First-principles data

crystal, space group, system, theory, theoretical width of the largest electronic gap close to EF [eV], theoretical energy separation between the highest filled and lowest empty states [eV], measured
Cu2HgSnS4, I-42m, "Al substituting for Cu, 25% Al", GGA-PBEsol, 0.726, 0.000, "undoped Cu2HgSnS4 (I-42m): band gap = 0.83 eV (powder, UV/Vis/NIR diffuse reflectance)"